DFT results

When triclinic ordered Ga0.25Al0.75P (No. 1) is calculated with HSE06@PBE, the calculated maximum gap around the Fermi energy is 2.295 eV and the calculated HOMO-LUMO gap is 2.295 eV. When a neutral indium-on-scandium antisite defect (In(Sc)) (site 2 of 2) in tetragonal ordered Sc0.75In0.25N (No. 139) (cell size N_atoms = 32) is calculated with DFT-HSE06, the calculated maximum gap around the Fermi energy is 1.664 eV and the calculated HOMO-LUMO gap is 1.664 eV. We ran SCAN on the neutral yttrium vacancy (V(Y)) (site 1 of 2) in monoclinic ordered YTa0.5Nb0.5O4 (No. 5) (cell size N_atoms = 24) and found that its calculated maximum gap around the Fermi energy is 2.529 eV and its calculated HOMO-LUMO gap is 0.000 eV. When cadmium on the copper site (Cd(Cu)) in chalcopyrite GaCuTe2 (+1.6% (001) epitaxial strain, dopant fraction 1/8) is calculated with PBE+D3(BJ)+U, the calculated maximum gap around the Fermi energy is 0.316 eV and the calculated HOMO-LUMO gap is 0.000 eV. As measured, undoped GaCuTe2 (chalcopyrite, I-42d) has a band gap of 1.23 eV. When Sn3GeO8 (Pmmm) is calculated with rSCAN, the calculated maximum gap around the Fermi energy is 1.410 eV and the calculated HOMO-LUMO gap is 1.410 eV. When the neutral indium vacancy (V(In)) in tetragonal ordered In0.25Ga0.25Al0.5N (No. 111) (cell size N_atoms = 32) is calculated with DFT-HSE06 (remark: doubtful), the calculated maximum gap around the Fermi energy is 1.140 eV and the calculated HOMO-LUMO gap is 1.140 eV. We ran DFT-PBE on Sn substituting for In (site 3 of 3) in In5Ga2P7 (Cm) (1 in 10) and found that its calculated maximum gap around the Fermi energy is 0.348 eV and its calculated HOMO-LUMO gap is 0.000 eV. We ran PBE+D3(BJ)-ATM on tetragonal ordered Mg0.6Zn0.4S (No. 139) and found that its calculated maximum gap around the Fermi energy is 0.666 eV and its calculated HOMO-LUMO gap is 0.666 eV. We ran HSE06@PBE on chlorine on the sulfur site (Cl(S)) in tetragonal ordered Ge0.5Si0.5S2 (No. 82) (1-in-20 replacement) and found that its calculated maximum gap around the Fermi energy is 1.230 eV, its calculated HOMO-LUMO gap is 1.063 eV, its net magnetic moment of the simulation cell (spin only) is 1 Bohr magnetons and its maximum spin magnetic moment on a single atom is 0.167 Bohr magnetons. We ran DFT-r2SCAN on sulfur on the phosphorus site (S(P)) (site 2 of 2) in monoclinic ordered GaP0.5As0.5 (No. 8) (dopant: S, 12.5%) and found that its calculated maximum gap around the Fermi energy is 1.350 eV and its calculated HOMO-LUMO gap is 0.000 eV. In experiments on undoped GaP0.5As0.5 (alloy, F-43m), the band gap is 2.0 eV (300 K). We ran DFT-HSE06 on NaMnO2 (P2/c) and found that its calculated maximum gap around the Fermi energy is 3.800 eV, its calculated HOMO-LUMO gap is 3.800 eV and its maximum spin magnetic moment on a single atom is 3.296 Bohr magnetons. Experimentally, NaMnO2 (C2/m) has an ordered moment of 2.92 μB (for Mn, neutron powder diffraction). When a neutral zinc interstitial (Zn(i)) in rhombohedral ordered Mg0.2Zn0.8O (No. 160) (cell size N_atoms = 30) is calculated with DFT-PBE, the calculated maximum gap around the Fermi energy is 0.488 eV and the calculated HOMO-LUMO gap is 0.000 eV. Experimentally, Mg0.2Zn0.8O (alloy, wurtzite, P63mc) has an optical gap of 3.75 eV (film, 300 K, nominal composition, Mg fraction 0.1725 by EDX, Tauc plot of absorption). When cubic cadmium aluminum selenide CdAl2Se4 (No. 227) is calculated with DFT-PBEsol, the calculated maximum gap around the Fermi energy is 1.411 eV and the calculated HOMO-LUMO gap is 1.411 eV. When CdAl2Se4 (I-4) is measured, the band gap is 3.07 eV (single crystal, 85 K, transmittance and reflectance). When a neutral bromine-on-iodine antisite defect (Br(I)) in rhombohedral ordered Rb0.5K0.5Br0.5I0.5 (No. 160) (cell size N_atoms = 28) is calculated with PBE0, the calculated maximum gap around the Fermi energy is 5.805 eV and the calculated HOMO-LUMO gap is 5.805 eV. When iodine on the sulfur site (I(S)) (next to 1 Cd and 3 Zn) in trigonal ordered Cd0.5Zn0.5S (No. 156) (dopant: I, 5.56%) is calculated with DFT-PBEsol, the calculated maximum gap around the Fermi energy is 1.283 eV and the calculated HOMO-LUMO gap is 0.000 eV. When the neutral silicon vacancy (V(Si)) (site 4 of 7) in monoclinic ordered Sn0.125Si0.875C (No. 6) (cell size N_atoms = 32) is calculated with HSE06@PBE, the calculated maximum gap around the Fermi energy is 1.036 eV and the calculated HOMO-LUMO gap is 0.842 eV. We ran DFT-PBE on Ti substituting for Y in YAlO3 (Imma) (1 in 8) and found that its calculated maximum gap around the Fermi energy is 2.755 eV and its calculated HOMO-LUMO gap is 0.826 eV. We ran DFT-PBEsol on a neutral germanium-on-tin antisite defect (Ge(Sn)) in orthorhombic ordered Sn0.5Si0.25Ge0.25O2 (No. 71) (cell size N_atoms = 24) and found that its calculated maximum gap around the Fermi energy is 1.123 eV and its calculated HOMO-LUMO gap is 1.123 eV. We ran HSE06@PBE on a neutral oxygen interstitial (O(i)) in rhombohedral indium gallium zinc oxide InGaZnO4 (No. 160) (cell size N_atoms = 28) and found that its calculated maximum gap around the Fermi energy is 2.380 eV and its calculated HOMO-LUMO gap is 2.380 eV. In the lab, undoped InGaZnO4 (R-3m) shows a band gap of 3.27 eV (powder, optical gap). When Zn3SSeTe (P3m1) (under +0.75% of biaxial strain in the (0001) plane (on the ordered crystal's own axes)) is calculated with HSE06@PBE, the calculated maximum gap around the Fermi energy is 1.134 eV and the calculated HOMO-LUMO gap is 1.134 eV. We ran DFT-HSE06 on tetragonal ordered Sc0.5In0.25Al0.25N (No. 119) and found that its calculated maximum gap around the Fermi energy is 2.600 eV and its calculated HOMO-LUMO gap is 2.600 eV. When InAlN2 (P3m1) is calculated with DFT (LDA), the calculated maximum gap around the Fermi energy is 1.167 eV and the calculated HOMO-LUMO gap is 1.167 eV. As measured, Al0.5In0.5N (alloy, wurtzite, P63mc) has an optical gap of 2.56 eV (film, sputtered on sapphire, degenerate n-type 10^20-10^21 cm-3, Burstein-Moss shifted). When I substituting for Se (site 5 of 5) in CdZn4Se5 (Cm) (1 in 15) is calculated with DFT-HSE06, the calculated maximum gap around the Fermi energy is 1.801 eV and the calculated HOMO-LUMO gap is 0.000 eV. In the lab, Cd0.2Zn0.8Se (alloy, zincblende, F-43m) shows a band gap of 2.37 eV (film, 300 K, spectroscopic ellipsometry). When orthorhombic As2O5 (No. 43) is calculated with mBJ, the calculated maximum gap around the Fermi energy is 3.930 eV and the calculated HOMO-LUMO gap is 3.930 eV.